Computed values

ZrSi3O8 in C222 by DFT (PBE) => calculated VBM–CBM gap 4.28 eV
PbTiO3 in Pm-3m, with the lattice vectors of PbHfO3 by PBE+U => calculated VBM–CBM gap 2.02 eV
RbMgScN2 in P-4m2 by B3LYP => calculated VBM–CBM gap 2.64 eV
Ga6SbBi5 in Cm, -4.5% [010] uniaxial strain, lateral dimensions fixed by BLYP => calculated VBM–CBM gap 0.00 eV
bixbyite Ga2O3 by DFT (r2SCAN) => calculated VBM–CBM gap 2.81 eV [experiment: Ga2O3 (C2/m): band gap 4.9 eV (direct)]
Pb2SnGeS4, sheet by DFT-LDA => calculated VBM–CBM gap 0.84 eV
Cd2Zn3S3Se2 in R3m, -3% [0001] uniaxial strain by r2SCANh => calculated VBM–CBM gap 2.44 eV
YPaO4 in I4_1/amd, biaxially strained by +3% in the (001) plane by hybrid DFT (HSE06) => calculated VBM–CBM gap 4.23 eV
alpha-NaOH in Cmcm by HSE06@PBE => calculated VBM–CBM gap 4.58 eV
zinc-blende ZnS in F-43m, +2.4% biaxial strain in the (001) plane by GW (G0W0 from PBE) => calculated VBM–CBM gap 2.94 eV [experiment: unstrained ZnS (zinc blende, F-43m): band gap 3.7 eV]
GeSi3 in Pmm2 by DFT (PBEsol) => calculated VBM–CBM gap 0.35 eV
1T-SnSe2 in P-3m1, +1% [11-20] uniaxial strain by HSE06@PBE => calculated VBM–CBM gap 0.84 eV [experiment: unstrained SnSe2 (P-3m1): band gap 1.2 eV (300 K, optical absorption)]
ScYN2 in P3m1, on the lattice of ScInN2 by hybrid DFT (HSE06) => calculated VBM–CBM gap 3.93 eV
C in Fd-3m by WC => calculated VBM–CBM gap 4.08 eV [experiment: band gap 5.5 eV (diamond)]
BiSb5Se9, sheet, +1.6% uniaxial strain in its plane, at right angles to a shortest lattice vector by LAK => calculated VBM–CBM gap 0.92 eV
Na3TaNb2O9 in Cmmm by HSE06@PBE => calculated VBM–CBM gap 3.69 eV
BeTe in F-43m by HSE06+D3(BJ) => calculated VBM–CBM gap 2.61 eV [experiment: band gap 2.8 eV]
VMoS2Se2 in P-6m2, on the lattice of TaMoS2Se2 by DFT (PBE) => calculated VBM–CBM gap 0.00 eV
WS2, 2D sheet by hybrid DFT (HSE06) => calculated VBM–CBM gap 2.28 eV
SnGeSi4 in Cm, +2.4% [100] uniaxial strain, lateral dimensions fixed by DFT (r2SCAN) => calculated VBM–CBM gap 0.16 eV
FeCo in R-3m, with the lattice vectors of FePd by PW91 => calculated VBM–CBM gap 0.00 eV [experiment: unstrained FeCo (phase not stated): band gap 0 eV (metallic, no gap)]
BaFe2HfO6 in R3, biaxially strained by -3.6% in the (0001) plane by DFT (PBEsol) (remark: doubtful) => calculated VBM–CBM gap 0.65 eV
cassiterite (SnO2) by GW (G0W0 from PBE) => calculated VBM–CBM gap 1.91 eV [experiment: band gap 3.6 eV (tetragonal)]
Au3Cu4 in Imm2, biaxially strained by -2% in the (001) plane by DFT (PBE) => calculated VBM–CBM gap 0.00 eV
cubic BaSnO3 in Pm-3m, -0.75% [110] uniaxial strain by PBE+rVV10L => calculated VBM–CBM gap 0.50 eV [experiment: unstrained BaSnO3 (perovskite, Pm-3m): band gap 3.1 eV]
Cu2InGaO4 in P-3m1, biaxially strained by -2.4% in the (0001) plane by PBEsol+U => calculated VBM–CBM gap 0.72 eV
BaPbAl4Te8 in P422, biaxially strained by -3% in the (001) plane by DFT (PBE) => calculated VBM–CBM gap 1.44 eV
CdZnSeTe in P3m1 by hybrid DFT (HSE06) => calculated VBM–CBM gap 0.47 eV
LaBiAl2O6 in P4/nbm by HSEsol => calculated VBM–CBM gap 4.08 eV
SrPbTi2O6 in Fm-3m, on the lattice of SrCaTi2O6 by PW91 => calculated VBM–CBM gap 1.94 eV [experiment: Pb0.5Sr0.5TiO3 (alloy): optical gap 3.55 eV (film)]
Au4NF in P-43m by B3LYP => calculated VBM–CBM gap 1.10 eV
Ta3SbO10 in Pmm2 by DFT-LDA => calculated VBM–CBM gap 1.51 eV